Computed values

Q: What does HSE06+D3(BJ) give for a sheet of ZrSnS2Te2 in Pm (3 layers) (remark: doubtful)?
A: The WF is 5.64 eV.

Q: What does HSE06 give for the (100) surface of TaW4 in I4/m (10.7 Å film)?
A: The WF is 4.39 eV.

Task: estimate the PBEsol result for the (11-20) surface of CoNiCu6 in P3m1 (3.7 Å film).
Answer: WF 4.57 eV

Task: estimate the PBEsol result for a slab cut parallel to the (010) plane of Mg5CdS6 (about 11 Å thick ({110} on the underlying cubic axes), with Te for the outermost S).
Answer: WF 3.92 eV

Q: What does r²SCAN+SOC give for a (001)-oriented cubic diyttrium carbide surface in Fd-3m (5.1 Å film)?
A: The WF is 2.80 eV.
Measurements on Y2C (R-3m) find a work function of 2.9 eV (polycrystal, photoelectron spectroscopy).

Q: What does optB86b-vdW give for a (010)-oriented orthorhombic Nb5Te surface in Cmmm (20.6 Å film)?
A: The WF is 5.00 eV.

Task: estimate the r²SCAN result for the (110) surface of Ti6Ni2N in C2/m (11.4 Å film).
Answer: WF 3.40 eV

Q: What does HSEsol give for a (11-20)-oriented rhombohedral RhCoPt2 surface in R-3m (5.4 Å film) (remark: doubtful)?
A: The WF is 5.01 eV.

Task: estimate the HSE12s result for a (101)-oriented tetragonal Co2CuAl3 surface in P4/mmm (5.4 Å film) (remark: doubtful: the cells may be in different spin or electronic states, so their differences needn't come from the stated change).
Answer: WF 4.21 eV

Q: What does HSEsol give for a (100)-oriented tetragonal YCoSb2 surface in P4/nmm (8.5 Å film) (remark: doubtful)?
A: The WF is 3.94 eV.

Task: estimate the PBEsol result for a slab cut parallel to the (10-10) plane of La2Pd6Al (about 10 Å thick (on the ordered crystal's own axes), with Ce for the outermost La).
Answer: WF 3.57 eV

Q: What does optB88-vdW give for a (11-20)-oriented rhombohedral Ni2CuAl4 surface in R-3m (8.1 Å film)?
A: The WF is 4.50 eV.

Q: What does WC give for a (010)-oriented orthorhombic ScAsTe surface in Pnma (9.7 Å film)?
A: The WF is 4.54 eV.

Task: estimate the PBEsol result for a slab cut parallel to the (100) plane of LaPdGaAl2 (about 9 Å thick ({100} on the underlying tetragonal axes), with Tl for the outermost Al).
Answer: WF 4.07 eV

Q: What does PBEsol give for vanadium replacing Mo (site 2 of 2) in a sheet of Nb2WMo2S10 (1 in 4)?
A: The WF is 5.96 eV.

Q: What does r²SCAN+SOC give for a (101)-oriented tetragonal Y3AgZn2 surface in P4/mmm (10.1 Å film)?
A: The WF is 3.36 eV.